Within optB86b-vdW, GeScSb3S7 in P3m1 is found to have a hole effective mass (harmonic mean over directions) of 0.993 m_0.
Ca2TiSiO6 in Fm-3m was studied in r²SCAN, where its volume equals 10.2 Å³/atom. As measured, it has a volume of 10.17 Å³/atom (diffraction).
Within AM05, Co4GeSi3 in R3 (at 1.5 GPa) is found to have a volume of 10.7 Å³/atom.
Within PBE+D3(BJ), VTiS4 in No. 164 is found to have a density of electronic states g(E) within roughly 0.2 eV on either side of the Fermi level of 0.409 states/eV per atom, a spin polarisation in the vicinity of the Fermi level of 6.91 % and a max. atomic spin moment m_s of 0.640 Bohr magnetons.
HgZnSeTe in R3m (-1.2% biaxial strain in the (0001) plane) was studied in Stillinger-Weber (force field) (remark: without LO-TO splitting), where its highest-frequency Γ mode without LO–TO splitting equals 294 1/cm.
Within GGA-PBEsol, alpha-tin (at p = 4 GPa) is found to have a lattice parameter a of 6.369 Å, a ρ of 6.105 g/cm^3, a nearest-neighbor distance averaged over all atoms of 2.758 Å, a shortest Sn–neighbor distance in the first coordination shell of 2.758 Å, a distance from tin to the furthest atom in its first coordination sphere of 2.758 Å and a volume change of -7.633 %. As measured, Sn (Fd-3m) at ambient pressure has a = 6.49 Å (293 K, semiconducting tin). As measured, Sn (grey tin, Fd-3m) at ambient pressure has a density of 5.75 g/cm³ (293 K).
Within GGA-PBE, VBiCs2O4 in No. 5 is found to have a ρ of 4.810 g/cm^3, a nearest-neighbor distance averaged over all atoms of 2.196 Å, a lattice parameter a of 8.407 Å, a cell length c of 5.811 Å, an angle β between the conventional lattice vectors a and c of 124.0 ° and a mean distance between the vanadium site and the 4 closest atoms of 1.899 Å.
ScBiAu2O4 in No. 164 ((0001) in-plane biaxial strain of +1.5%) was studied in r²SCAN, where its lattice parameter a equals 3.492 Å, its ρ equals 9.084 g/cm^3, its nearest-neighbor distance averaged over all atoms equals 2.088 Å, its shortest Sc–neighbor distance in the first coordination shell equals 2.203 Å, its distance from scandium to the furthest atom in its first coordination sphere equals 2.203 Å and its strain perpendicular to the (0001) plane equals -1.116 %.
Within DFT-LDA, MoW2Se9 in No. 65 is found to have a density of electronic states g(E) within roughly 0.4 eV on either side of the Fermi level of 0.809 states/eV per atom.
Within GGA-PBEsol, fluorite-type cobalt disilicide is found to have a bulk modulus K of 195 GPa. In experiments on CoSi2 (Fm-3m), the bulk modulus is 158 GPa (298 K, 660 A film on Si(100), from fitted C11 and C12, Brillouin scattering).
Ge2SiC in Cm was studied in r²SCAN, where its lattice parameter a equals 11.65 Å, its unit-cell edge length b equals 3.568 Å, its cell length c equals 6.268 Å, its ρ equals 4.791 g/cm^3, its nearest-neighbor distance averaged over all atoms equals 2.073 Å and its angle β between the conventional lattice vectors a and c equals 99.45 °.
Within DFT-LDA, α-iron(III) oxide in No. 167 (AFM stacking of FM (10-10) layers) is found to have a net magnetic moment μ of 0.00 μB/atom. Experiment gives Fe2O3 (α (hematite), R-3c) a saturation moment per atom of 0.002 μB (in a saturating field, along perpendicular to [111], weak ferromagnetic moment of canted antiferromagnet).
Within GGA-PBE, TiHfGe2O8 in No. 6 (+2.4% [010] uniaxial strain) (remark: doubtful) is found to have a hole effective mass (harmonic mean over directions) of 3.666 m_0.
RuPbO3 in No. 221 (at p = 5 GPa) was studied in HSE, where its max. atomic spin moment m_s equals 1.098 Bohr magnetons.
Within GGA-PBEsol, TiTaCN in R3m (at 2 GPa) is found to have a computed E_gap of 0.00 eV.
elpasolite cesium silver indium chloride ((001) in-plane biaxial strain of +3%) was studied in GGA-PBEsol, where its computed E_gap equals 0.84 eV.
Within MACE-MPA-0 (machine-learned potential), NbYC2 in No. 166 is found to have a minimum optical phonon frequency ω_min at the Γ point (imaginary modes negative) of 131.4 1/cm.
Within HSE, tetragonal BTO in No. 99 (at p = 5 GPa) is found to have a computed lowest direct bandgap of 3.641 eV. When BaTiO3 (tetragonal, P4mm) at ambient pressure is measured, the smallest direct gap is 3.05 eV (single crystal, 298 K, from k^2 extrapolation, optical absorption edge).
ordered Ga0.25Al0.75N in No. 6 ((010) in-plane biaxial strain of +1%) was studied in HSE06@PBE, where its computed E_gap equals 4.71 eV. As measured, Ga0.25Al0.75N (alloy, wurtzite, P63mc) has a band gap of 5.25 eV (film, 300 K, deep-UV photoluminescence).
Cd3HgS4 in P3m1 was studied in PET-OMAD-S (machine-learned potential), where its formation enthalpy equals -0.52 eV atom⁻¹.
Hg2PI in R3m (-1.2% uniaxial strain along [11-20]) was studied in PBE+D3(BJ), where its average lateral strain equals 0.448 %.
Ag3Ni in No. 221 (at the lattice parameters of PtAg3) was studied in PET-OMat-S (machine-learned potential), where its bulk modulus K equals 74 GPa.
ordered Ga0.5Al1.5O3 in No. 146 ([11-20]–[0001] shear strain: +5.4%) was studied in GGA-PBEsol, where its computed lowest direct bandgap equals 4.791 eV. In experiments on Ga0.5Al1.5O3 (alloy, R-3c), the band gap is 7.88 eV (film, XPS energy-loss onset).
PbMgS2 in R3m was studied in HSE06@PBE, where its computed lowest direct bandgap equals 2.384 eV.
Within r²SCAN, IrRu in No. 221 (remark: doubtful) is found to have a volume of 14.8 Å³/atom.
WMo in Cmmm (+4.5% biaxial strain in the (010) plane, other dimensions held) was studied in DFT-LDA, where its minimum optical phonon frequency ω_min at the Γ point (imaginary modes negative) equals 100.0 1/cm.
rock-salt iron mononitride was studied in r²SCAN (remark: not the ground state; doubtful), where its net magnetic moment μ equals 1.67 μB/atom.
ordered Ta0.5Nb0.5C in No. 44 was studied in GGA-PBE, where its volume equals 11.6 Å³/atom.
Within PBE+U, BiFeZn2O6 in No. 36 is found to have a formation enthalpy of -1.46 eV atom⁻¹.
ordered Sn0.375Ge0.625 in No. 6 ([100]–[010] shear strain: +4.5%) was studied in GGA-PBEsol, where its total energy per atom referenced to zero strain equals 5.489 meV atom⁻¹ and its shearing stress (τ) equals 1.484 GPa.
Within GGA-PBEsol, ordered Sc0.6Al0.4N in No. 71 (remark: doubtful) is found to have a CBM effective mass of 0.35 m_0.
Within r2SCAN+D3(BJ), W2SSe2Te in P3m1 (P3m1 order with 5% unlike pairs) is found to have a volume of 20.9 Å³/atom.